First-principles data

1. CdZnTe2 in P3m1, -0.8% biaxial strain in the (0001) plane: bond-order (force field) volume 30.4 Å³ per atom
2. TaNb2AsO10 in Pm, at 2.5 GPa: RPBE volume 14.8 Å³ per atom
3. Pd2Au3Cd2Si3 in P2/m: PBEsol volume 17.1 Å³ per atom
4. barium yttrium tantalate (Ba2YTaO6) in Fm-3m: PBE volume 15.4 Å³ per atom
5. Rh3Pb2Se2 in R-3m: r2SCAN volume 20.1 Å³ per atom
6. α-cristobalite silicon dioxide, -0.5% uniaxial strain along [001]: MACE-MPA-0+D3(BJ) (machine-learned potential) volume 13.9 Å³ per atom; vs experiment: unstrained SiO2 (P41212): volume 14.35 Å³/atom (diffraction)
7. Sb4S3Te3 in C2/m: LDA volume 27.9 Å³ per atom
8. gallium-II in I-43d, -1.6% uniaxial strain along [111]: PBEsol volume 17.8 Å³ per atom; vs experiment: unstrained Ga (Cmcm): volume 18.63 Å³/atom (220 K, diffraction)